DFT results

formula  symmetry  system  theory  remark  volume [Å³/atom]  experimental value
Ta₂CuLiO₆  No. 146  -  GGA-PBEsol  -  11  -
MnInF₄  No. 215  -  LDA  not the ground state  17  -
D022 titanium trialuminide  -  -1.5% biaxial strain parallel to (001)  EAM (force field)  doubtful: it relaxed to a cell whose proportions differ from the given one's by over 8%  16  -
silver subfluoride (Ag₂F)  No. 164  -  GGA-PBE  -  15  volume = 14.56 Å³/atom (diffraction)
NiCo₃B₂  No. 42  -  GGA-PBE  -  9  -
SnPbBa₂O₆  No. 123  -  MACE-MPA-0 (machine-learned potential)  -  16  -
SnSiO₄  No. 30  -  rigid-ion Morse (force field)  -  11  -
GeSnO₃  No. 38  -  PET-OMat-S (machine-learned potential)  -  14  -
MoTaSi₂  No. 166  -  GGA-PBE  -  16  -
B20 cobalt monogermanide  No. 198  -  PET-MAD-S 1.6 (machine-learned potential)  -  12  -
V2Co3Cu3  C2/m  -1.5% uniaxial strain along [001]  PET-OMat-S (machine-learned potential)  -  11  -
Ni₃CoSi₂  No. 26  -  SevenNet-0 (machine-learned potential)  -  11  -
marcasite-type osmium diphosphide  -  uniaxial [100] strain of -2%  r²SCAN  -  15  unstrained OsP2 (Pnnm): volume = 14.45 Å³/atom (120 K, diffraction)
HfSSe  Pm  -  MACE-MPA-0+D3(BJ) (machine-learned potential)  -  23  -
V₄Hf₂Tm₂Si₇  No. 139  -  GGA-PBE  -  16  -
Al₃YN₄  No. 156  -  PET-OMat-S (machine-learned potential)  -  12  -
Tl2Na3Ag3Se4  Cm  -  MACE-MPA-0 (machine-learned potential)  -  29  -
paraelectric lithium niobate  No. 167  +1.5% biaxial strain parallel to (11-20)  GGA-PBE  -  11  unstrained LiNbO3 (R-3c): volume = 10.29 Å³/atom (diffraction)
MoRh  R-3m  -  PET-OMAD-S (machine-learned potential)  -  14  -
NbPBr  No. 187  -  PBE+D3(BJ)  -  19  -
TaVGe₄  No. 26  -  rSCAN  -  16  -
Fe₂GeS₄ (iron germanium sulfide)  No. 227  +1.6% biaxial strain parallel to (001)  PET-OMat-S (machine-learned potential)  -  17  -
Sn₈CuAu  No. 21  uniaxial [010] strain of +1.6%  SevenNet-0 (machine-learned potential)  -  26  -
tetragonal palladium sulfide  -  -  MACE-MPA-0 (machine-learned potential)  -  18  volume = 17.08 Å³/atom (diffraction)
NiSi2  Fm-3m  -  LDA  -  13  volume = 13.17 Å³/atom (diffraction)
Ni₃Pd₃FeMn  No. 38  +3% biaxial strain parallel to (001)  GGA-PBEsol  -  13  -
Ga₈CuY₂  No. 123  uniaxial [100] strain of +0.5%  GGA-PBE  -  19  -
LiCl (lithium chloride)  No. 186  -  GGA-PBE  -  21  LiCl (Fm-3m): volume = 17.00 Å³/atom (diffraction)
4H-germanium  -  -  LDA  -  22  Ge (Fd-3m): volume = 22.63 Å³/atom (diffraction)
SnSiGe₂  No. 160  -  PET-OMat-S (machine-learned potential)  -  26  -
RbN₂  No. 139  +1.5% biaxial strain parallel to (100)  GGA-PBEsol  -  21  -
cubic zinc telluride  -  -  Stillinger-Weber (force field)  -  28  volume = 28.22 Å³/atom (diffraction)